First-principles data

CuCrS2 [#166], uniaxial strain ε = -2% along [0001]
functional: DFT-PBEsol
harmonic average of the effective mass of holes over crystal directions: 0.509 m₀
largest local spin magnetic moment μ_spin: 2.822 Bohr magnetons
strain energy Es: 5.141 meV per atom
σ (uniaxial, tension positive): -4.603 GPa
experiment: unstrained CuCrS2 (R3m): ordered moment = 2.37 μB (for Cr, by neutron diffraction)